{"formula": "trigonal HfIn2MgO6", "sg": "P-3m1", "xc": "mBJ", "computed band gap [eV]": 2.98}
{"formula": "monoclinic As2CrKS7", "sg": "C2", "case": "under biaxial strain of +2.4% in the (001) plane", "xc": "HSE06", "computed band gap [eV]": 1.98}
{"formula": "monoclinic Cl4CuIn", "sg": "P2/m", "xc": "PET-OMAD-S+D3(BJ) (machine-learned potential)", "volume [Å³ per atom]": 21.1}
{"formula": "SrMn2As2", "sg": "P-3m1", "xc": "WC", "remark": "not the ground state", "density of states within about 0.2 eV of the Fermi level [states/eV per atom]": 0.731, "spin polarisation near the Fermi level [%]": 0.49, "largest spin moment on one atom [μB]": 2.291, "experimental value": "SrMn2As2 (trigonal CaAl2Si2-type, P-3m1): ordered moment 3.6 μB (for Mn, neutron diffraction)"}
{"formula": "tetragonal GaKSe2", "sg": "I-42d", "xc": "PBE", "energy of formation [eV per atom]": -0.94}
{"formula": "orthorhombic titanium monosilicide", "sg": "Cmmm", "xc": "LDA", "remark": "without LO-TO splitting", "top optical phonon [cm⁻¹]": 370}
{"formula": "BaAl2TiO6", "sg": "I-42m", "xc": "SevenNet-l3i5 (machine-learned potential)", "energy of formation [eV per atom]": -2.69}
{"formula": "trigonal CNbOW", "sg": "P3m1", "xc": "PBE", "volume [Å³ per atom]": 12.9}
{"formula": "tetragonal Ge2LuO6Ta", "sg": "P4/mmm", "xc": "MACE-MPA-0 (machine-learned potential)", "energy of formation [eV per atom]": -2.10}
{"formula": "Cd2AsF", "sg": "R-3m", "case": "at 10 GPa", "xc": "PW91", "density of states within about 0.2 eV of the Fermi level [states/eV per atom]": 0.055}
{"formula": "tetragonal Hf2KO6Sc", "sg": "I-42m", "xc": "PBE+U", "hole mass (harmonic mean over directions) [m_e]": 1.226}
{"formula": "rhombohedral BiLa2O6Ru", "sg": "R3", "xc": "WC", "remark": "doubtful: the cell's symmetry or starting geometry may have kept it from a lower structure", "density of states within about 0.2 eV of the Fermi level [states/eV per atom]": 0.499}